Simulation summary

Crystal, Symmetry, Case, Theory, Remark, Result, experiment
tetragonal VZrCN, P4/mmm, -, PET-OMat-S (machine-learned potential), -, E_form -0.88 eV/atom, -
orthorhombic tridymite (silica), C222_1, +3% uniaxial strain along [010], Tersoff (force field), -, strain energy 4.092 meV per atom; σ_uniaxial (tensile > 0) 2.896 GPa, -
hexagonal tantalum nitride, P6_3/mmc, -, LAK, -, DOS near E_F (about ±0.2 eV) 0.119 states/eV per atom, -
monoclinic CrCoB8, C2/m, -, PET-OMat-S (machine-learned potential), -, Hill shear modulus 201.8 GPa; VRH Young's modulus 482.5 GPa; Poisson's ratio (Hill) 0.195; aggregate compressional wave velocity V_P 10.98 km/s; polycrystalline transverse sound velocity 6.758 km/s; Debye characteristic temperature from elastic data 1138 K, -
monoclinic Zr2N2O, P2_1/m, +3% biaxial strain in the (001) plane, PBE, -, longest Zr bond length in the first coordination shell 2.454 Å; out-of-plane strain normal to (001) -2.199 %, -
MgGeNP, P3m1, -, r2SCAN, without LO-TO splitting, ω_max(Γ) 721 cm^-1, -
hexagonal mercury sulfide, P6_3mc, -, LDA, -, volume 24.8 Å³/atom, HgS (F-43m): volume = 25.05 Å³/atom (diffraction)
Al5NP4, Imm2, +1.6% uniaxial strain along [010], PBE+D3, -, harmonic average of the effective mass of holes over crystal directions 0.437 m_0; strain energy 2.088 meV per atom; σ_uniaxial (tensile > 0) 2.270 GPa, -
trigonal ZrTiVN3, P3m1, -1.6% uniaxial strain along [1-100], LDA, -, calculated electronic band gap 0.00 eV, -
tetragonal V3C2F, P-4m2, -2.4% biaxial strain in the (001) plane, PBE, -, volume 10.1 Å³/atom, -
hexagonal Co2PdNi, P-6m2, -, PBE, -, unit-cell edge length a 2.601 Å; unit-cell edge length c 8.336 Å; density 9.623 g/cm³; mean distance to the closest neighbouring atom 2.505 Å, -
tetragonal CsLiTeO4, I-4, -, HSE06@PBE, -, calculated lowest direct band-gap energy E_dir 4.656 eV, -